| Crystal | Space group | System | Theory | Result | experiment |
|---|---|---|---|---|---|
| Sn2SbS2I3 | Cmcm | +1% biaxial strain in the (010) plane | rev-vdW-DF2 | cell parameter a 4.323 Å; b lattice parameter 13.95 Å; c-axis length 16.19 Å; theoretical density 5.469 g/cm^3; mean distance to the closest neighbouring atom 2.911 Å; minimum first-shell coordination distance d_min of S 2.632 Å | Sn2SbS2I3 (Cmcm): a = 4.272, b = 14.075, c = 16.46 Å (powder X-ray diffraction, on the paper's own axes); unstrained Sn2SbS2I3 (orthorhombic, Cmcm): density 5.44 g/cm³ (X-ray density) |
| HInO2 | Pmn2_1 | - | DFT (LDA) | hole effective mass (harmonic mean over directions) 0.964 m0 | - |